ScNb3C2P2 in P3m1 was studied in PBEsol, where its energy of formation equals -0.96 eV/atom.

In2NiPd in Pmm2, no. 25 was studied in PBEsol, where its density of states within about 0.4 eV of the Fermi level equals 0.416 states/eV per atom.

Within r²SCAN+rVV10, PbZrO3 in Pbam (+2% biaxial strain in the (001) plane) is found to have a computed band gap of 3.23 eV.

AuSc2 in I4/mmm, no. 139 was studied in PBEsol, where its elastic Debye temperature equals 234.1 K.

CdGa2Sc2 in P4/mbm, no. 127 was studied in r2SCAN (remark: doubtful), where its lattice constant a equals 7.043 Å, its lattice constant c equals 3.949 Å and its mean distance from the Cd site to its 4 nearest neighbours equals 2.780 Å.

Within r2SCAN, ordered Ir2Te1.25S1.75 in P1, no. 1 (-2.4% equibiaxial strain in (001)) is found to have an onset of strong absorption (10 per μm) of 1.094 eV, a reflectance at 589 nm of 48.50 %, a refractive index at 589 nm of 4.491, an extinction coefficient at 589 nm of 2.175, a refractive index at 193 nm of 1.903 and an extinction coefficient at 193 nm of 2.114.

Within PBEsol, As2Ba4O in I4mm, no. 107 is found to have a volume of 31.8 Å³/atom.

Within r2SCAN, ordered In0.4Al0.6As0.6P0.4 in Imm2, no. 44 is found to have a hole mass (harmonic mean over directions) of 0.256 m_e.

molybdenum ditelluride in P-6m2, no. 187 was studied in r²SCAN+rVV10, where its lattice constant a equals 3.545 Å, its lattice constant c equals 22.05 Å, its density equals 7.289 g/cm³ and its mean distance to the nearest neighbour equals 2.724 Å. In experiments on MoTe2 (hexagonal, P63/mmc), the density is 7.7 g/cm³ (298 K).

Within HSE06, Mn2Te6Ti in P-3m1, no. 164 is found to have a net moment of 0.71 μB/atom.

HfSSe7Sn3 in P3m1, no. 156 was studied in r²SCAN+D3(BJ)-ATM+SOC, where its hole mass (harmonic mean over directions) equals 0.278 m_e.

Se8Sn3Zr in P-3m1, no. 164 (shear strain of +2.25% between the [11-20] and [0001] directions) was studied in HSE06+D3, where its computed band gap equals 0.92 eV.

AlCuMg2Se4 in I-42m, no. 121 was studied in PBEsol, where its bulk modulus equals 58 GPa.

Sn3C6Si5 in R3m was studied in OFR2 (remark: doubtful: it includes the strain energy of another functional's geometry), where its energy of formation equals 0.72 eV/atom.

Within PBEsol, CsLiNaNiO2 in I-4m2, no. 119 is found to have a density of states within about 0.2 eV of the Fermi level of 0.768 states/eV per atom, a spin polarisation near the Fermi level of -100 % and a largest spin moment on one atom of 0.751 μB.

C4H10Se in P1, no. 1 (in the unit cell of C4H10S) was studied in LDA, where its hole mass (harmonic mean over directions) equals 2.880 m_e.

Within PBEsol, BGaN2 in R3m, no. 160 is found to have an elastic Debye temperature of 803.5 K.

PbSnO3 in I4/mcm (+0.75% biaxial strain in the (001) plane) was studied in HSE06, where its strain normal to the (001) plane equals -0.609 %.

Co5Ga in Cmmm, no. 65 (ferromagnetic order) was studied in PBEsol, where its density of states within about 0.4 eV of the Fermi level equals 1.260 states/eV per atom, its spin polarisation near the Fermi level equals -54.21 % and its largest spin moment on one atom equals 1.409 μB.

ordered In0.5Ga1.5Al2NP3 in Cm, no. 8 was studied in r2SCAN, where its shortest distance from Al to its first shell of neighbours equals 2.315 Å and its longest distance from Al to its first shell of neighbours equals 2.372 Å.

Within HSE06, Gd2InLi2 in P4/mbm, no. 127 is found to have a net moment of 3.30 μB/atom.

C10F4N4S4 in P21/c (on the lattice of C10H4N4S4) was studied in HSE03, where its computed band gap equals 1.90 eV.

Within r2SCAN, ordered Nb0.25Ta0.75B in Pmm2, no. 25 is found to have a volume of 11.3 Å³/atom.

HgPbTe2 in P4/mmm, no. 123 was studied in PET-OMat-S (machine-learned potential), where its volume equals 31.8 Å³/atom.

Within MACE-MPA-0 (machine-learned potential), Ba2P2Sn in Immm, no. 71 is found to have a volume of 28.8 Å³/atom.

Within MACE-MPA-0 (machine-learned potential), lead sulfide in I4/mmm, no. 139 (remark: doubtful: it includes the strain energy of another functional's geometry) is found to have an energy of formation of -0.54 eV/atom. In experiments on PbS (galena, Fm-3m), the formation enthalpy is -98.3 kJ/mol (298.15 K).

TaHg5 in P4/mmm was studied in SevenNet-l3i5 (machine-learned potential) (remark: doubtful: it relaxed to a cell whose proportions differ from the given one's by over 8%), where its energy of formation equals 0.22 eV/atom.

Within PBEsol, Ca3SiO in Pnma (at 3 GPa) is found to have a computed band gap of 0.00 eV. Experimentally, Ca3SiO (Pnma) at ambient pressure has a band gap of 0.87 eV (powder, diffuse reflectance).

NbPtSe2Te2 in P-3m1, no. 164 was studied in LDA, where its energy of formation equals -0.43 eV/atom.

Ag2Sn5 in C2/m was studied in WC (remark: doubtful: it includes the strain energy of another functional's geometry), where its energy of formation equals 0.03 eV/atom.

Within rVV10, Ag2CoI4 in P-42m (spins up-up-down) is found to have a mean distance to the nearest neighbour of 2.721 Å.

Within HSE06, ordered Zn0.5Hg0.5S0.75Te0.25 in Pmmm, no. 47 is found to have a density of states within about 0.2 eV of the Fermi level of 0.162 states/eV per atom.